| formula | symmetry | system | method | remark | result | experimental value |
|---|---|---|---|---|---|---|
| RhTi7 | Fm-3m, No. 225 | - | vdW-DF2 | doubtful: the average over energy may be far from the value at the Fermi level itself, and can even change the other way | density of states within about 0.2 eV of the Fermi level 1.784 states/eV per atom | - |
| NpCo2Ge2 | I4/mmm | - | r2SCAN+SOC | - | density of states within about 0.2 eV of the Fermi level 0.908 states/eV per atom; largest spin moment on one atom 3.545 μB; largest orbital moment on one atom, in size 1.640 μB | - |
| PtCu5 | Cmmm | at 5 GPa | WC | - | density of states within about 0.2 eV of the Fermi level 0.304 states/eV per atom | - |
| TaW7 | C2/m, No. 12 | - | r²SCAN | - | density of states within about 0.2 eV of the Fermi level 0.349 states/eV per atom | - |
| AlMo5 | Cmmm, No. 65 | +1.5% (010) biaxial strain | r²SCAN | - | density of states within about 0.2 eV of the Fermi level 0.793 states/eV per atom; energy relative to the unstrained cell 7.523 meV/atom; mean in-plane stress, positive in tension 5.233 GPa | - |
| D03 Fe3Ge | - | uniaxial strain ε = +1% along [111] | GGA-PBEsol | - | density of states within about 0.2 eV of the Fermi level 0.764 states/eV per atom; mean Fermi velocity 2.728 10⁵ m/s; spin polarisation near the Fermi level -21.92 %; largest spin moment on one atom 2.528 μB; magnetocrystalline anisotropy (positive for an easy axis) 0.000 meV/atom; magnetocrystalline anisotropy per volume (positive for an easy axis) -0.002 MJ/m³ | unstrained Fe3Ge (Pm-3m): ordered moment 2.2 μB (for Fe, by magnetisation measurements) |
| isoferroplatinum (FePt3) | - | +1.6% strain along [111], no Poisson relaxation | GGA-PBEsol | not the ground state | density of states within about 0.2 eV of the Fermi level 1.192 states/eV per atom; mean Fermi velocity 3.013 10⁵ m/s; spin polarisation near the Fermi level -42.99 %; largest spin moment on one atom 3.220 μB; energy relative to the unstrained cell 4.488 meV/atom; uniaxial stress, positive in tension 6.292 GPa | unstrained FePt3 (Pm-3m): ordered moment 3.3 μB (for Fe) |
| Ag3In5 | Pmmm, No. 47 | - | r2SCAN+SOC | - | density of states within about 0.2 eV of the Fermi level 0.330 states/eV per atom | - |